{"formula": "orthorhombic VB4", "sg": "Immm", "xc": "r2SCAN", "volume per atom [Å³ per atom]": 7.8}
{"formula": "CsMoF4", "sg": "P21/c", "xc": "r2SCAN", "volume per atom [Å³ per atom]": 18.6}
{"formula": "orthorhombic RbNbO3", "sg": "Cmcm", "xc": "r²SCANh", "volume per atom [Å³ per atom]": 18.2, "measured": "RbNbO3 (P-1): volume = 17.27 Å³/atom (diffraction)"}
{"formula": "AgGaSnSiP4", "sg": "Pc", "xc": "r2SCAN", "volume per atom [Å³ per atom]": 21.4}
{"formula": "Hg2GeTe4", "sg": "I-42m", "xc": "r²SCAN+rVV10", "volume per atom [Å³ per atom]": 34.0}
{"formula": "hexagonal SrSi2", "sg": "P6_3/mmc", "xc": "r2SCAN", "volume per atom [Å³ per atom]": 23.1, "measured": "SrSi2 (P4132): volume = 23.26 Å³/atom (diffraction)"}
{"formula": "rhombohedral Al5SiP4", "sg": "R3m", "xc": "r2SCAN", "volume per atom [Å³ per atom]": 21.0}
{"formula": "monoclinic LaCu2O4", "sg": "C2/c", "xc": "r²SCAN+U", "volume per atom [Å³ per atom]": 12.1}
{"formula": "TaW2O7F2", "sg": "C2", "xc": "r2SCAN", "volume per atom [Å³ per atom]": 14.3}
{"formula": "triclinic HgTi2O5", "sg": "P-1", "xc": "r²SCANh", "volume per atom [Å³ per atom]": 19.1}
{"formula": "triclinic PbMo4Re2Se8", "sg": "P-1", "xc": "r²SCAN+rVV10", "volume per atom [Å³ per atom]": 21.0}
{"formula": "monoclinic NdRhSe3", "sg": "P2_1/m", "xc": "r2SCAN", "volume per atom [Å³ per atom]": 22.6}
{"formula": "rhombohedral LiLuO2", "sg": "R-3m", "xc": "HSE06", "volume per atom [Å³ per atom]": 11.6}
{"formula": "rhombohedral AgTaO3", "sg": "R-3c", "xc": "MS2", "volume per atom [Å³ per atom]": 12.0, "measured": "AgTaO3 (R3c): volume = 12.10 Å³/atom (diffraction)"}
{"formula": "TiNbO4", "sg": "P21212", "xc": "r2SCAN", "volume per atom [Å³ per atom]": 11.0}
{"formula": "alpha-LiAlO2", "xc": "r2SCAN", "volume per atom [Å³ per atom]": 8.0, "measured": "LiAlO2 (P41212): volume = 10.52 Å³/atom (diffraction)"}
{"formula": "cubic Sm2Mn2O7", "sg": "Fd-3m", "xc": "r²SCAN+U", "volume per atom [Å³ per atom]": 11.6}
{"formula": "trigonal MnOs8Cu", "sg": "P-3m1", "xc": "r2SCAN", "volume per atom [Å³ per atom]": 13.9}
{"formula": "rhombohedral TeO3", "sg": "R-3c", "xc": "HSE06", "volume per atom [Å³ per atom]": 11.5, "measured": "volume = 11.35 Å³/atom (diffraction)"}
{"formula": "Th2S3-type Ti2O3", "sg": "Pnma", "xc": "r²SCAN+U", "volume per atom [Å³ per atom]": 9.2, "measured": "Ti2O3 (R-3c): volume = 10.44 Å³/atom (diffraction)"}
{"formula": "rhombohedral ZrNb8", "sg": "R-3", "xc": "r2SCAN", "volume per atom [Å³ per atom]": 18.5}
{"formula": "triclinic WRe2Te4", "sg": "P-1", "xc": "r²SCAN+rVV10", "volume per atom [Å³ per atom]": 25.2}
{"formula": "trigonal BaZnO2", "sg": "P3_121", "xc": "r2SCAN", "volume per atom [Å³ per atom]": 16.8, "measured": "volume = 16.84 Å³/atom (diffraction)"}
{"formula": "orthorhombic Cs2ZnTe2", "sg": "Ibam", "xc": "r²SCAN+rVV10", "volume per atom [Å³ per atom]": 41.9}